hexagonal NiRu3 (P63/mmc, #194) by r²SCAN, from the Fermi surface => mean free-carrier plasma frequency ωpl 5.28 eV
Hf3Cu4Si2 (P-62m) by r²SCAN, from the Fermi surface => mean free-carrier plasma frequency ωpl 2.47 eV
tetragonal KBa2Bi2O7 (I4mm, #107) by r²SCAN+rVV10, from the Fermi surface => mean free-carrier plasma frequency ωpl 2.60 eV
tetragonal YNi2B2C (I4/mmm, #139) by r²SCAN, from the Fermi surface => mean free-carrier plasma frequency ωpl 4.73 eV; vs experiment: plasma energy = 4.25 eV (by reflectance and electron energy loss)